First-principles data

HSE06 gives Ga₃Ni₃Co₃ZrHf₂ [Imm2] a DOS near E_F (about ±0.4 eV) of 0.126 states/eV per atom, a spin polarization near the Fermi level of 97.20 % and a largest local magnetic moment (spin contribution) of 1.669 Bohr magnetons.

HLE16 predicts that Li3Y2ScS3Te3 [P31m] has a harmonic mean of the directional hole effective masses of 0.508 m_0.

PBEsol predicts that Pt (+1.5% equibiaxial strain in (111)) has a mean atomic volume of 15.2 Å^3/atom. In the lab, unstrained Pt (Fm-3m) shows a volume of 15.09 Å³/atom (diffraction).

LDA predicts that GaAl4As2N3 [C2] has a calculated direct band gap of 1.394 eV.

PET-OMat-S (machine-learned potential) gives Sc₂AsTe [P6₃/mmc] a mean atomic volume of 23.0 Å^3/atom.

r²SCAN gives BiNaSSe [R3m] an electron effective mass of 0.23 m_0.

TM predicts that Cs₂TeCl₄I₂ [I4/mmm] (at a pressure of 4.5 GPa) has a calculated direct band gap of 1.753 eV.

r²SCAN+SOC predicts that Heusler Co₂MnGe (-4.5% equibiaxial strain in (001)) has a DOS near E_F (about ±0.2 eV) of 0.311 states/eV per atom, a largest local magnetic moment (spin contribution) of 3.197 Bohr magnetons and a maximum magnitude of the site-projected orbital moment of 0.019 Bohr magnetons. When unstrained Co2MnGe (Fm-3m) is measured, the ordered moment is 3.61 μB (for Mn, spin moment, neutron scattering).